First-principles data

Calculations on MnPb$_8$Si$_6$O$_{21}$ [#167] with r²SCAN+U (remark: without LO-TO splitting) yield a top optical phonon of 978 cm-1.
With r2SCAN, we obtain for barium iridate (BaIrO$_3$) [#15] (remark: without LO-TO splitting) a top optical phonon of 611 cm-1.
With r2SCAN, we obtain for CaYON [P4/mmm] (remark: without LO-TO splitting) a top optical phonon of 437 cm-1.
With r²SCAN+rVV10, we obtain for tin disulfide (SnS$_2$) [#166] (remark: without LO-TO splitting) a top optical phonon of 361 cm-1. Experimentally, SnS2 (P-3m1) has a highest zone-centre phonon of 339 cm⁻¹ (single crystal, room-temperature far-infrared reflectivity).